First-principles data

ordered ZrS0.5Se1.5 [P3m1, no. 156] was studied in DFT-LDA, where its calculated minimum direct band gap equals 0.861 eV.
Within PBE0@PBE, ordered Ga0.375Al0.625As [P3m1, no. 156] is found to have a calculated minimum direct band gap of 2.318 eV.
BaTiO3 (barium titanate) [C222_1, no. 20] (+1.6% (001) biaxial strain) was studied in GGA-PBE, where its calculated minimum direct band gap equals 2.014 eV. Experiment gives unstrained BaTiO3 (tetragonal, P4mm) a smallest direct gap of 3.05 eV (single crystal, 298 K, from k^2 extrapolation, optical absorption edge).
θ-alumina [C2/m, no. 12] was studied in HSEsol, where its calculated minimum direct band gap equals 6.463 eV. Experiment gives Al2O3 (hR10, R-3c) a band gap of 8.7 eV (ceramic, >99% purity).
CsLiH4SO5 [Cm, no. 8] (-1.5% (001) biaxial strain) was studied in GGA-PBE, where its calculated minimum direct band gap equals 5.042 eV.
Within GGA-PBEsol, ScAlO3 (scandium aluminate) [R3c, no. 161] (at 6 gigapascals) is found to have a calculated minimum direct band gap of 4.877 eV.
Within PBE+SOC, AgAuSe [P6_3/mmc, no. 194] (remark: doubtful: the gap is so narrow that the bands may be crossed or inverted) is found to have a calculated minimum direct band gap of 0.021 eV.
B1 sodium fluoride was studied in GW (G₀W₀@PBE), where its calculated minimum direct band gap equals 10.37 eV. When it is measured, the band gap is 11.5 eV.
Within GW (G₀W₀@PBE), ordered Ge0.5Si0.5O2 [Cmmm, no. 65] ([001] axis strained uniaxially by -1%) is found to have a calculated minimum direct band gap of 5.495 eV.
Within GW (G₀W₀@LDA), HfO2 [P42/nmc] is found to have a calculated minimum direct band gap of 6.597 eV. When HfO2 (monoclinic, P21/c) is measured, the smallest direct gap is 5.61 eV (powder, 300 K, diffuse reflectance).
Within PBE0, GeZrO3 [Pm-3m] (on the lattice of SnZrO3) is found to have a calculated minimum direct band gap of 3.511 eV.
BaAl2SnO6 [R32, no. 155] (at 5 gigapascals) was studied in WC, where its calculated minimum direct band gap equals 0.290 eV.
Within HSE03, titanium dioxide(B) is found to have a calculated minimum direct band gap of 4.340 eV. In the lab, TiO2 (anatase, I41/amd) shows a smallest direct gap of 3.5 eV.
Within HSE, LaLuO3 (lanthanum lutetium oxide) [P3m1, no. 156] is found to have a calculated minimum direct band gap of 6.082 eV. In the lab, LaLuO3 (perovskite, Pnma) shows an optical gap of 5.6 eV.
PbHfO2S [P4/mmm, no. 123] was studied in DFT-LDA, where its calculated minimum direct band gap equals 1.257 eV.
ordered Ga0.5Sc0.5N [P3m1, no. 156] was studied in B3LYP, where its calculated minimum direct band gap equals 3.119 eV.
Within r²SCAN, AlNbO4 (aluminum niobate) [Cmmm, no. 65] (under uniaxial strain of +3% in the [001] direction, other dimensions fixed) is found to have a calculated minimum direct band gap of 1.758 eV.
ordered In0.5Ga0.5N [P-4m2, no. 115] was studied in PBE0, where its calculated minimum direct band gap equals 1.953 eV. Experiment gives In0.5Ga0.5N (alloy, wurtzite, P63mc) a band gap of 1.75 eV (film, 295 K, optical absorption).
Within HSE, ordered SrZr0.5Ti0.5O3 [I4/m, no. 87] is found to have a calculated minimum direct band gap of 4.299 eV.
Within GW (G₀W₀@LDA), HfSnS2Se2 [P3m1, no. 156] is found to have a calculated minimum direct band gap of 1.185 eV.
Within PBE+D3(BJ)+SOC, zinc-blende ZnSe (-4.5% (001) biaxial strain) is found to have a calculated minimum direct band gap of 1.011 eV. In experiments on unstrained ZnSe (zincblende, F-43m), the band gap is 2.7 eV (298 K).
Within HSE, a nanosheet of ordered WS1.5Se0.5 (uniaxial strain of +4% parallel to the shortest primitive vector, no Poisson relaxation) is found to have a calculated minimum direct band gap of 2.005 eV.
InAlO3 [P6_3/mmc, no. 194] (+1% (10-10) biaxial strain) was studied in HSE06@PBE, where its calculated minimum direct band gap equals 3.987 eV.
Within HSE06@PBE, ordered Ge0.25Si0.75O2 [P2/m, no. 10] (ε_biax = +2% in the (001) plane, all other strains zero) is found to have a calculated minimum direct band gap of 4.884 eV.
BiSbS3 [C2/m, no. 12] was studied in r²SCAN+rVV10, where its calculated minimum direct band gap equals 0.796 eV.
Within HSE06@PBE, ordered Ga0.5Al1.5O3 [Cm, no. 8] ([001] axis strained uniaxially by -0.8%) is found to have a calculated minimum direct band gap of 5.958 eV. Experiment gives Ga0.5Al1.5O3 (alloy, R-3c) a band gap of 7.88 eV (film, XPS energy-loss onset).
TiSi4C5 [I-4m2, no. 119] was studied in r²SCAN, where its calculated minimum direct band gap equals 1.319 eV.
Li4OS [P-43m, no. 215] was studied in GW (G₀W₀@LDA), where its calculated minimum direct band gap equals 4.835 eV.
Within HSE, ordered AlP0.5Sb0.5 [R3m, no. 160] (-1% (10-10) biaxial strain) is found to have a calculated minimum direct band gap of 1.076 eV.
GaSc5N6 [P-6m2, no. 187] was studied in GGA-PBEsol, where its calculated minimum direct band gap equals 1.510 eV.
ordered Sn0.5Ge0.25Si0.25 [P-4m2, no. 115] was studied in DFT-LDA, where its calculated minimum direct band gap equals 0.323 eV.
Within HSE, PtS (platinum(II) sulfide) [P4_2/m, no. 84] (with the lattice vectors of PdS) is found to have a calculated minimum direct band gap of 1.264 eV. In experiments on unstrained PtS (P42/mmc), the optical gap is 1.4 eV (at an unstated temperature, by diffuse reflectance).